Formula, Space group, Case, Theory, Remark, Result, observed
ReNbTe₄, #156, at p = 6 GPa, r2SCAN+rVV10, -, N(E) within ~0.2 eV of EF 0.540 states/eV per atom, -
magnesite (MgCO₃), -, -, r2SCAN+rVV10, -, computed bandgap 5.62 eV, -
TiNbVN3, C2/m, -, DFT (PBEsol), doubtful: it includes the strain energy of another functional's geometry, formation energy per atom -1.45 eV/atom, -
TiWN, #8, -, PET-OMAD-S (machine-learned potential), -, G_VRH 122.0 GPa; Young's modulus (Voigt–Reuss–Hill average) 316.2 GPa; Poisson's ratio νH in the Hill approximation 0.295; longitudinal wave velocity of the polycrystalline aggregate 6.055 km s⁻¹; polycrystalline shear wave velocity 3.262 km s⁻¹; elastic-constant Debye temperature TD 475.4 K, -
spinel CdIn₂O₄, #227, -, DFT (PBE), -, average volume per atom 14.5 Å^3/atom, volume = 13.75 Å³/atom (diffraction)
BPO₄, #4, at p = 15 GPa, PBE0, -, computed bandgap 10.11 eV, -
PbSrTiZrO₆, #216, at the lattice parameters of BaSrTiZrO₆, DFT (r2SCAN), -, computed bandgap 2.91 eV, -
Sn₃SiO₈, #65, "uniaxial [001] strain of +3%, laterally clamped", DFT (PBE), without LO-TO splitting, highest optical phonon frequency at Γ 724 cm-1, -
Na₂NiO₆, #148, -, PET-OMat-S (machine-learned potential), doubtful: it relaxed to a cell whose proportions differ from the given one's by over 8%; without LO-TO splitting, highest optical phonon frequency at Γ 971 cm-1, -
Cu₃CS, #47, -, PET-OMAD-S (machine-learned potential), -, formation energy per atom 0.53 eV/atom, -
Hf₂S₃Se, -, two-dimensional crystal, RPBE, -, electron affinity χ 4.98 eV, -
Ga₂AlInO₆, #146, -, DFT (PBE), -, "wavenumber of the lowest-lying optical phonon at the Brillouin zone centre (negative if imaginary) 142.5 cm-1; relative permittivity εr (electronic contribution, averaged over directions) 4.309; isotropically averaged refractive index n(λ → ∞) 2.076; extraordinary minus ordinary refractive index -0.054", -
PbBi₂Te₄, #119, at p = 6 GPa, DFT (PBE), -, lattice parameter a 6.142 Å; lattice parameter c 12.09 Å; mass density 8.266 g/cm³; mean NN distance 3.037 Å; shortest Te–neighbor distance in the first coordination shell 2.995 Å; distance from tellurium to the furthest atom in its first coordination sphere 3.207 Å, "PbBi2Te4 (trigonal, R-3m) at ambient pressure: density = 7.93 g/cm³ (X-ray density)"
KLaPdO₃, #12, (010)-plane biaxial strain: -0.8%, DFT (PBE), -, average volume per atom 16.3 Å^3/atom, "unstrained KLaPdO3 (C2/m): volume = 15.97 Å³/atom (294 K, diffraction)"
GeZr₂O₆, #5, "uniaxial [001] strain of +1.5%, laterally clamped", DFT (PBE), -, effective mass of electrons 0.72 m_e, -
anatase HfO2, I41/amd, -1% biaxial strain in the (001) plane, DFT (PBE), -, average volume per atom 14.0 Å^3/atom, unstrained HfO2 (P21/c): volume = 11.53 Å³/atom (diffraction)
Mn₂CoSn₃O₉, #15, -, PBE+U, -, formation energy per atom -1.83 eV/atom, -
LiInTe₂, #156, -, DFT (PBEsol), without LO-TO splitting, highest optical phonon frequency at Γ 373 cm-1, -
Ta3TiC4, C2/m, -, DFT (PBE), -, mass density 12.06 g/cm³; mean NN distance 2.206 Å; lattice parameter a 10.43 Å; unit-cell parameter b 3.146 Å; lattice parameter c 5.444 Å; angle between the a and c axes of the conventional cell 100.0 degrees, -
TiVCo₂, #25, -, DFT (PBE), -, N(E) within ~0.2 eV of EF 1.259 states/eV per atom; mean Fermi speed 2.327 10⁵ m/s, -
PbS, -, "two-dimensional crystal, at the lattice parameters of PbSe", PET-MAD-S 1.6 (machine-learned potential), without LO-TO splitting, highest optical phonon frequency at Γ 292 cm-1, -
spinel CdAl₂O₄, #227, -, DFT (PBEsol), -, computed bandgap 2.55 eV, -
Sn₂S₃Se, #156, at p = 1.5 GPa, PBE+D3(BJ), -, wavenumber of the lowest-lying optical phonon at the Brillouin zone centre (negative if imaginary) 35.69 cm-1, -
NiSb, #63, -, DFT (PBE), -, N(E) within ~0.4 eV of EF 0.520 states/eV per atom, -
Mg₅Co₉As₇, #174, -, DFT (PBEsol), -, average volume per atom 13.6 Å^3/atom, -
W4SSe7, Pm, +1.2% shear strain between [010] and [001], PBE+D3(BJ), doubtful, effective mass of electrons 0.45 m_e, -
fcc Au, -, -, AM05, -, average volume per atom 17.0 Å^3/atom, "volume = 16.88 Å³/atom (293 K, diffraction)"
Na₃CuO₃, #136, -, SevenNet-0 (machine-learned potential), -, average volume per atom 13.7 Å^3/atom, Na3CuO3 (Cmce): volume = 12.85 Å³/atom (diffraction)
HfZrMo₂Si₂, #26, (001)-plane biaxial strain: +1.6%, DFT (r2SCAN), -, lattice parameter a 3.561 Å; unit-cell parameter b 8.327 Å; lattice parameter c 6.867 Å; mass density 8.445 g/cm³; mean NN distance 2.606 Å; shortest Mo–neighbor distance in the first coordination shell 2.537 Å, -
Ca₂TiSnO₆, #25, -, DFT (PBE), -, "wavenumber of the lowest-lying optical phonon at the Brillouin zone centre (negative if imaginary) 60.77 cm-1; relative permittivity εr (electronic contribution, averaged over directions) 4.557; isotropically averaged refractive index n(λ → ∞) 2.135", -
Si6GeSn5, P3m1, -, DFT (PBE), doubtful, elastic stiffness coefficient c44 29.49 GPa; Poisson's ratio νH in the Hill approximation 0.266; Vickers hardness predicted by an empirical model 4.802 GPa; longitudinal wave velocity of the polycrystalline aggregate 4.814 km s⁻¹; polycrystalline shear wave velocity 2.718 km s⁻¹; elastic-constant Debye temperature TD 300.7 K, -
Sc₂PbSnO₆, #148, -, SevenNet-l3i5 (machine-learned potential), -, bulk elastic modulus 114 GPa, -